DFT results

[PET-OMat-S (machine-learned potential)] tantalum nitride (TaN) (P63/mmc): cell volume per atom = 10.7 Å³ per atom [experiment: volume 9.89 Å³/atom (diffraction)]